Calculated properties

GaAlNBi [Pmn21] by DFT-LDA -> electronic density of states near the Fermi level (within about 0.2 eV) 0.300 states/eV per atom
Y2Si2O7 [P21/m], -1% biaxial strain in the (001) plane by PET-OMat-S+D3(BJ) (machine-learned potential) -> mean atomic volume 12.7 Å³ per atom [expt.: unstrained Y2Si2O7 (P21/m): volume = 12.79 Å³/atom (diffraction)]
HgScAu [P63/mmc] by DFT (PBEsol) -> heat of formation -0.63 eV atom⁻¹
intermetallic Cr₃Ni [#223], -0.5% biaxial strain in the (001) plane by MEAM (force field) -> total energy per atom referenced to zero strain 0.965 meV atom⁻¹, average of the two in-plane principal stresses (tension taken as positive) -2.588 GPa
ruthenium germanide RuGe₄ [#152] by r2SCAN meta-GGA -> bulk modulus B 110 GPa
neptunium nitride NpN [#225] by PET-OMat-S (machine-learned potential) -> heat of formation -1.22 eV atom⁻¹ [expt.: formation enthalpy = -305 kJ/mol (298.15 K, assessed value, from vaporisation data near 2000 K, vapour pressure measurements)]
Cu2GeSe3 [Cmc21] by BLYP+U (remark: doubtful: the gap is so narrow that the bands may be inverted) -> me* 0.05 m0
intermetallic Fe₅PtCoNi₃ [#99], +0.8% biaxial strain in the (001) plane by DFT (PBEsol) -> lattice constant a 2.578 Å, lattice constant c 17.23 Å, mass density 10.29 g/cm^3, mean NN distance 2.478 Å, shortest Fe–neighbor distance in the first coordination shell 2.431 Å, maximum distance from Fe to its first-shell neighbors 2.658 Å
intermetallic RhCo₅Ni₄ [#156] by SevenNet-0 (machine-learned potential) -> heat of formation 0.07 eV atom⁻¹
intermetallic Pd₂CuGa [#123], -1.6% biaxial strain in the (001) plane by r2SCAN meta-GGA (remark: without LO-TO splitting) -> highest optical phonon frequency at Γ 232 cm⁻¹
Lu₆O₃N₂ [#12], +1.5% biaxial strain in the (100) plane, other dimensions held by HSE06 hybrid DFT -> computed electronic band gap 0.00 eV
intermetallic Ti₅Ta [#189] by DFT (PBEsol) -> mean atomic volume 16.9 Å³ per atom
ordered Na₀.₅Li₀.₅VSe₁.₅S₀.₅ [#12], +3% biaxial strain in the (001) plane by DFT (PBEsol) -> total energy per atom referenced to zero strain 13.44 meV atom⁻¹, average of the two in-plane principal stresses (tension taken as positive) 4.015 GPa
Pd3TaTeSe7 [Pm] by r2SCAN+D3(BJ) (remark: doubtful) -> maximum distance from Pd to its first-shell neighbors 3.125 Å
nickel gallium fluoride NiGaF₅ [#71] by HLE17 (remark: doubtful) -> me* 5.73 m0
Ti3B2O [C2/m] by TM -> electronic density of states near the Fermi level (within about 0.4 eV) 0.288 states/eV per atom
P [#221] by rev-vdW-DF2 -> total-energy difference E − E_Pa-3 -796.4 meV atom⁻¹
intermetallic Ni₁₃CoIr₂ [#123] by PBEsol+DMFT -> long-time d-shell moment in the paramagnet (maximum over sites) 1.527 Bohr magnetons, instantaneous d-shell moment (maximum over sites) 1.815 Bohr magnetons
CBr₄ [#121] by DFT-LDA -> hole effective mass (harmonic mean over directions) 1.089 m0
intermetallic ScFe₂Ga₄ [#139], at 6 GPa by DFT (PBEsol) -> magnetic moment 0.46 μ_B/atom
tin silicide SnSi₂ [#74] by r2SCAN+SOC -> electronic density of states near the Fermi level (within about 0.2 eV) 0.391 states/eV per atom
intermetallic MoW₆ [#12], at 6 GPa by PET-MAD-S 1.6 (machine-learned potential) -> mean atomic volume 15.5 Å³ per atom
calcium manganese sulfide Ca₂MnS₃ [#164] by r2SCAN meta-GGA (remark: not the ground state) -> θD from elastic constants 434.3 K
PbZnS₂O₈ [#147] by MACE-MPA-0 (machine-learned potential) -> bulk modulus B 42 GPa